DFT results

CoNi3 [#44] by PBEsol => V/N 10.4 A^3/atom
PbSnSeTe [P2/m] by MACE-MPA-0 (machine-learned potential) => V/N 31.7 A^3/atom
CdZnSe2 [#160] by PBEsol => V/N 25.2 A^3/atom
SrZn2F6 [#12] by r²SCAN+SOC => V/N 14.6 A^3/atom
Cu4TiTe4 [#121] by HSE06 => V/N 24.1 A^3/atom
BaAgSeF [P4/nmm] by HSE06 => V/N 22.6 A^3/atom
Mg2NF [#227] by r2SCAN => V/N 10.9 A^3/atom; vs expt.: Mg2NF (I41/amd): volume 11.00 Å³/atom (diffraction)
Sr4Ru2CoNiSi4 [#121] by r²SCAN-L => V/N 24.0 A^3/atom